DFT results

KLiMoO4·H2O in Pbca by r²SCAN -> volume 13.0 Å³/atom; vs experiment: volume = 13.18 Å³/atom (293 K, diffraction)
C16H14N4OS in P-1 by r2SCAN+rVV10 -> volume 9.8 Å³/atom
monoclinic Ba2CaMnO6 in C2/c, No. 15 by r2SCAN+U -> volume 14.3 Å³/atom
tetragonal Ta2B in I4/mcm, No. 140 by r²SCAN -> volume 13.6 Å³/atom; vs experiment: volume = 13.56 Å³/atom (diffraction)
orthorhombic Ba2Ga3Al5 in Ibam, No. 72 by r²SCAN -> volume 22.8 Å³/atom
orthorhombic LiMnH3 in Pmmn, No. 59 by r²SCAN -> volume 7.1 Å³/atom
Tl3OAt in P63/mmc by r2SCAN+rVV10 -> volume 29.2 Å³/atom
orthorhombic BaCdF4 in Cmc21, No. 36 by r²SCAN -> volume 17.1 Å³/atom
hexagonal TiCoGa in P-62m, No. 189 by r²SCAN -> volume 13.4 Å³/atom
orthorhombic NiV2S5 in Cmcm, No. 63 by r2SCAN+rVV10 -> volume 17.5 Å³/atom
La2MnAu3Ge4 in P-4m2 by r²SCAN -> volume 20.8 Å³/atom
monoclinic LaZnNiFeO6 in Cm, No. 8 by r2SCAN+U -> volume 10.6 Å³/atom
ScNi5Ge2 in Immm by r²SCAN -> volume 13.1 Å³/atom
NH4F in P63mc by r2SCAN+rVV10 -> volume 10.0 Å³/atom; vs experiment: volume = 10.17 Å³/atom (diffraction)
cubic MoCo10B3 in Fm-3m, No. 225 by r²SCAN -> volume 9.9 Å³/atom
triclinic NaFe2(HPO4)(PO4) in P-1, No. 2 by r2SCAN+U -> volume 13.1 Å³/atom; vs experiment: volume = 12.91 Å³/atom (293 K, diffraction)
monoclinic Eu2O3 by r²SCAN -> volume 14.6 Å³/atom; vs experiment: Eu2O3 (Ia-3): volume = 16.05 Å³/atom (diffraction)
tetragonal Co2RuAl3 in P4/mmm, No. 123 by r²SCAN -> volume 12.1 Å³/atom
orthorhombic Ag5PSe4Br2 in Amm2, No. 38 by r2SCAN+rVV10 -> volume 24.0 Å³/atom
monoclinic RhTe in P21/c, No. 14 by r²SCAN -> volume 20.4 Å³/atom; vs experiment: RhTe (P63/mmc): volume = 19.51 Å³/atom (diffraction)
monoclinic Eu5Pt2 in C2/c, No. 15 by r²SCAN -> volume 30.9 Å³/atom
tetragonal La2IrPd3Sn4 in P-4m2, No. 115 by r²SCAN -> volume 22.5 Å³/atom
cubic Cs2KIrCl6 in Fm-3m, No. 225 by r2SCAN+rVV10 -> volume 29.2 Å³/atom
orthorhombic SrZnOTe in Pnma, No. 62 by r²SCAN -> volume 23.7 Å³/atom